Simulation summary

PET-MAD-S 1.6 (machine-learned potential) gives 4H-Ge (P63/mmc) (sheared by +1.8% between the [1-100] and [11-20] axes) an energy relative to the unstrained cell of 0.775 meV/atom and a shear stress of 0.633 GPa.
DFT-PBEsol predicts that an atomically thin sheet of Zr4N4Cl3Br has a mean in-plane Young's modulus of the sheet of 137.1 N/m.
SevenNet-0 (machine-learned potential) predicts that Sn3Ge4C (P3m1) (ε_biax = -1.5% in the (10-10) plane) has a volume of 24 Å³ per atom.
PBE0@PBE gives Ca6Sb3Br2Cl (P31m) (on the lattice of Ca6As3Br2Cl) a calculated band gap of 2.4 eV.
DFT-r2SCAN predicts that TlTaS3 (Pnma) has a volume of 24 Å³ per atom. When it is measured, the volume is 22.97 Å³/atom (diffraction).
PBE+D3 predicts that B2PN (P-4m2) has a hole mass (harmonic mean over directions) of 0.281 m_e.
MACE-MPA-0+D3(BJ) (machine-learned potential) gives cubic perovskite LiNbO3 a volume of 13 Å³ per atom. Measurements on LiNbO3 (R3c) find a volume of 10.61 Å³/atom (293 K, diffraction).
PBE+D3 predicts that ordered CdS0.5Te0.5 (P3m1) (remark: doubtful: so small a gap may close between the k-points) has a calculated band gap of 0.0 eV.
PET-MAD-S 1.6 (machine-learned potential) gives SnGe5N8 (R-3m) a volume of 10 Å³ per atom.
DFT (LDA) gives zincblende FeO (remark: not the ground state) a volume of 11 Å³ per atom. As measured, FeO (R-3m) has a volume of 10.05 Å³/atom (10 K, diffraction).
MACE-MPA-0 (machine-learned potential) gives ordered W0.5Mo0.5Pt (Pmm2) a formation energy of -0.3 eV per atom.
DFT-PBEsol gives CuCo2Ni (Pmm2) (sheared by +2.25% between the [100] and [001] axes) a magnetic moment of 1.0 μB per atom.
DFT-PBEsol predicts that Ag2TaNbO6 (R-3) has a formation energy of -2.0 eV per atom.
PET-OMat-S+D3(BJ) (machine-learned potential) predicts that ordered Hg0.5Zn0.5S (P3m1) (ε_biax = -3.6% in the (0001) plane) has a volume of 21 Å³ per atom.
DFT-PBE gives an atomically thin sheet of MoTe2 a calculated band gap of 1.2 eV.
DFT-PBEsol gives Sc2GaAlO6 (R3) (+2.25% shear strain between [0001] and [1-100]) a mean distance to the nearest neighbour of 1.942 Å, a shortest distance from Ga to its first shell of neighbours of 1.942 Å and a longest distance from Ga to its first shell of neighbours of 2.108 Å.
DFT-PBEsol gives CuSn2GeO4 (Cm) a magnetic moment of 0.0 μB per atom.
DFT-r2SCAN gives YAlO3 (R-3c) a calculated smallest direct gap of 5.709 eV.
DFT (LDA) gives NaCl-type CsI an electron effective mass of 0.31 electron masses. Experimentally, CsI (CsCl type, Pm-3m) has an electron mass of 0.42 m_e (band mass, not polaron mass).
r2SCAN+rVV10 predicts that Bi2Te3 (R-3m) (ε_biax = +1% in the (0001) plane) has a volume of 35 Å³ per atom. In experiments on unstrained Bi2Te3 (R-3m), the volume is 33.95 Å³/atom (diffraction).
DFT-PBE gives W2CoNi (Pmmm) a bulk modulus of 271 GPa.
PBE0@PBE predicts that gamma-SnF2 has a calculated smallest direct gap of 5.546 eV.
DFT-PBE gives TiBrCl (P4/nmm) a calculated band gap of 0.9 eV.
MACE-MPA-0 (machine-learned potential) gives Hf5B4N (R-3m) a formation energy of -0.7 eV per atom.
DFT-PBEsol gives In3Sn2 (Fmmm) (+0.8% biaxial strain in the (001) plane) a volume of 26 Å³ per atom.
LAK predicts that PdCoGaAl (P4mm) has a density of states within about 0.2 eV of the Fermi level of 0.297 states/eV per atom, a mean Fermi velocity of 7.098 10⁵ m/s, a spin polarisation near the Fermi level of 2.02 % and a largest spin moment on one atom of 1.138 μB.
WC gives an atomically thin sheet of Sb2SeTe2 a hole mass (harmonic mean over directions) of 0.227 m_e.
DFT-PBE gives Ba2HfZrO6 (P4/mmm) a calculated band gap of 3.4 eV.
mBJ predicts that Sc2AlN3 (C2/m) has an electron effective mass of 0.38 electron masses.
DFT-HSE06 predicts that Co2CO (P-6m2) has a magnetic moment of 0.6 μB per atom.
DFT-PBEsol predicts that BiFeO3 (R3m) (under 12 GPa pressure) has a calculated band gap of 0.0 eV.
WC gives matlockite-type SrFBr a calculated band gap of 5.0 eV.